DFT results

ZrW2O8, As substituting for O (1-fold site) in a sheet, 1 in 24 by GGA-PBEsol (remark: doubtful) -> electron affinity χ 6.31 eV
Na2BiInSe4 [P2/m], neutral Na vacancy (site 2 of 2), 32-atom cell, from the pure elements by vdW-DF2 (remark: doubtful: it includes the strain energy of another functional's geometry) -> formation energy E_f 2.64 eV
Ti4C2SbP [P-6m2], neutral Sb-on-P antisite, 32-atom cell by HSE -> D(E) averaged from about 0.4 eV below to about 0.4 eV above EF 0.407 states/eV per atom
cubic Ir2FeMg [Fm-3m, No. 225] by GGA-PBEsol -> D(E) averaged from about 0.2 eV below to about 0.2 eV above EF 0.499 states/eV per atom, ⟨vF⟩ 4.091 10⁵ m/s, spin polarisation in the vicinity of the Fermi level 70.21 %, shear modulus (VRH average) 100.8 GPa, Hill-averaged Young's modulus 261.6 GPa, c11 303.1 GPa
La3AlO [Cmcm], Y substituting for La (15-fold site), 1 in 18 by TM (remark: doubtful: it includes the strain energy of another functional's geometry) -> substitution energy -0.22 eV
tetragonal CuTa4Te4Se4 [I-4m2, No. 119], Nb_Ta, substituted fraction x = 1/8 by optPBE-vdW -> D(E) averaged from about 0.4 eV below to about 0.4 eV above EF 0.683 states/eV per atom
trigonal Y3Sb2S(10-10) slab [P-3m1, No. 164], film 14.4 angstroms in thickness by GGA-PBEsol (remark: doubtful) -> D(E) averaged from about 0.2 eV below to about 0.2 eV above EF 0.454 states/eV per atom
tetragonal Co2B [I4/mcm, No. 140] by MS2 -> magnetic moment 0.84 μ_B/atom [measured: saturation moment per atom 0.5222 μB (single crystal, easy-axis spontaneous magnetization from Arrott-Belov plots)]
monoclinic Sn3WS5Se3 [Cm, No. 8], W_Sn[0] (next to 5 S and 1 Se), calculated in a cell of 24 atoms by rev-vdW-DF2 -> D(E) averaged from about 0.4 eV below to about 0.4 eV above EF 0.266 states/eV per atom
Ti3MoRu2 [P4/mmm], Fe substituting for Ru, 1 in 8 by HSE -> substitution energy 2.24 eV
tetragonal Ni2Hf2Mg(100) slab [P4/mbm, No. 127], film 3.6 angstroms in thickness by PBEsol+DMFT -> largest persistent d-electron local moment in the paramagnet 0.051 μB, maximum instantaneous local moment of a d shell 1.022 μB, quasiparticle mass renormalization 1.065
HfAgZn14 [Amm2], neutral Ag-on-Zn antisite (next to 12 Zn), 32-atom cell by HSE -> D(E) averaged from about 0.4 eV below to about 0.4 eV above EF 0.241 states/eV per atom
tetragonal In3AgP2Te2 [P-4m2, No. 115], Sb_In (next to 2 P and 2 Te), substituted fraction x = 1/12 by PET-OMat-S+D3(BJ) (machine-learned potential) -> substitution energy 1.59 eV
triclinic ordered Sn3SbTe0.5Se1.5 [P-1, No. 2], Va_Sn[0] (next to 3 Sb and 3 Se), relative to the pure elements, supercell of 36 atoms by PET-OMat-S (machine-learned potential) -> formation energy E_f 0.89 eV
trigonal SnTe2 [P-3m1, No. 164] by GGA-PBEsol -> lattice constant a 4.275 Å, c 5.712 Å
orthorhombic NiSrGe2(100) slab [Cmmm, No. 65], film 10.3 angstroms in thickness by HSEsol -> calculated E_gap 0.00 eV
monoclinic ordered In0.5Ga0.5Se0.75Te0.25 [Pm, No. 6], Va_Se[0] (site 2 of 6), relative to the pure elements, supercell of 32 atoms by r2SCAN-L (remark: doubtful: it includes the strain energy of another functional's geometry) -> formation energy E_f 2.36 eV
monoclinic Zr2Y2N3(001) slab [C2/m, No. 12], film 11.1 angstroms in thickness by GAM (remark: doubtful: it includes the strain energy of another functional's geometry) -> surface energy γ 1.69 J m⁻²
tetragonal TaNa2RbSe4(100) slab [I-42m, No. 121], film 15.1 angstroms in thickness by BEEF-vdW (remark: doubtful: it includes the strain energy of another functional's geometry) -> surface energy γ 0.24 J m⁻²
monoclinic TiHf2N3(100) slab [P21/m, No. 11], film 10.8 angstroms in thickness by HSE -> D(E) averaged from about 0.2 eV below to about 0.2 eV above EF 0.284 states/eV per atom
trigonal MnNaRb2H6 [P-3m1, No. 164] by GGA-PBEsol -> magnetic moment 0.20 μ_B/atom
Cu4As [I4/m] by HSE -> calculated E_gap 0.00 eV
monoclinic Au4Ca3Ge2(001) slab [C2/m, No. 12], film 15.9 angstroms in thickness by r²SCAN -> D(E) averaged from about 0.2 eV below to about 0.2 eV above EF 0.461 states/eV per atom
rhombohedral HfY2MgO6 [R3, No. 146], S_O (site 1 of 2), substituted fraction x = 1/24 by HSE (remark: doubtful: two programs disagree under PBEsol) -> substitution energy 4.04 eV
monoclinic IrV2Te6(010) slab [C2/m, No. 12], film 7.9 angstroms in thickness by GGA-PBEsol -> magnetic moment 0.29 μ_B/atom
tetragonal NiCo3La2Si4 [P-4m2, No. 115], Va_Co[0] (site 3 of 3), calculated in a cell of 30 atoms by BEEF-vdW -> D(E) averaged from about 0.4 eV below to about 0.4 eV above EF 0.771 states/eV per atom, spin polarisation in the vicinity of the Fermi level 9.26 %, net magnetic moment of the simulation cell (spin only) 5.195 μB, maximum atom-resolved spin moment 0.719 μB
tetragonal ordered Cs0.2Rb0.8Br(110) slab [I4/mmm, No. 139], film 3.5 angstroms in thickness by HSE -> average distance from each atom to its closest neighbor 3.477 Å, film thickness (nucleus to nucleus) 0.000 Å, shortest interatomic contact 3.447 Å
tetragonal Co2SrSb2(100) slab [I4/mmm, No. 139], film 8.6 angstroms in thickness by HSE -> work function φ 4.37 eV
B2 ScZn [Pm-3m], (110) surface, 9.3 Å film by DFT-LDA -> D(E) averaged from about 0.2 eV below to about 0.2 eV above EF 1.349 states/eV per atom
rhombohedral Pd4Ti3 [R-3, No. 148] by r2SCAN+rVV10 -> D(E) averaged from about 0.4 eV below to about 0.4 eV above EF 0.962 states/eV per atom
monoclinic Sb2OSSe [C2/m, No. 12] by r2SCAN+D3(BJ) -> B0 30 GPa
rhombohedral Ni2Co3CuS8 [R3m, No. 160], Mn_Ni (4-fold site), substituted fraction x = 1/4 by DFT-LDA (remark: doubtful: it includes the strain energy of another functional's geometry) -> substitution energy 0.36 eV